Mn2Fe3In4 (P-3m1, no. 164), at 12 GPa
functional: HSE06
volume: 15.6 Å³ per atom

cubic lanthanum titanium trioxide, at 16 GPa
functional: PET-MAD-S 1.6 (machine-learned potential)
volume: 11.2 Å³ per atom
measured: LaTiO3 (Pm-3m) at ambient pressure: volume = 12.05 Å³/atom (diffraction)